Calculated properties

Fe7Nb6 (space group R-3m, no. 166) by PBE => density of electronic states g(E) within roughly 0.4 eV on either side of the Fermi level 1.121 states/eV per atom, spin polarisation in the vicinity of the Fermi level -5.81 %, maximum atom-resolved spin moment 1.413 μB
In5P3As2(100) slab (space group Imm2, no. 44), film thickness 8.6 Å by PET-OMat-S (machine-learned potential) => surface energy γ 0.51 J/m^2
zinc-blende BP(110) slab (space group F-43m, no. 216), film thickness 11.2 Å by PBEsol => surface energy γ 2.22 J/m^2
V3Al3C4O4 (space group Pm, no. 6) by HSE06 => maximum atom-resolved spin moment 1.298 μB
PbFCl (space group Pmmn, no. 59), F(i)×, (100)-oriented, in-plane biaxial strain of -2%, supercell size 24 atoms by LDA => total magnetic moment per cell 1 μB, maximum atom-resolved spin moment 0.288 μB
AgCu, (001) film, about 9 Å thick by r2SCAN => WF 4.42 eV
SnPb2Se3(100) slab (space group I4/mmm, no. 139), film thickness 4.3 Å by r2SCAN => calculated Eg (direct) 1.662 eV; vs lab value: SnPb2Se3 (alloy, Fm-3m): band gap = 0.1 eV (film, doped, 2 K, infrared Landau-level magneto-spectroscopy)
AlGa4P2As3(11-20) slab (space group R3m, no. 160), film thickness 7.8 Å by PBE => E_vac − E_CBM 3.99 eV
GeSi5 (space group Imm2, no. 44), Va(Ge)×, 30-atom supercell, Ge-rich conditions by TPSS (remark: doubtful: it includes the strain energy of another functional's geometry) => defect formation energy 3.42 eV
Al2Ga3InP6 (space group P3m1, no. 156) by LAK => calculated widest DOS gap near the Fermi level EF 1.757 eV, calculated E_gap (HOMO-LUMO) 1.757 eV
SnGe3SSe3 (space group Pm, no. 6), Sb(Se) (site 3 of 3), 16.7% Sb-doped by rev-vdW-DF2 => lattice parameter along the a axis 4.303 Å, unit-cell parameter b 3.943 Å, c-axis lattice parameter 11.46 Å, ⟨d⟩ from the doped site to its 3 NNs 2.888 Å, per-atom volume change ΔV/V0 1.544 %
SnZnSb2 (space group R3m, no. 160) by PBEsol => ΔHf 0.01 eV atom⁻¹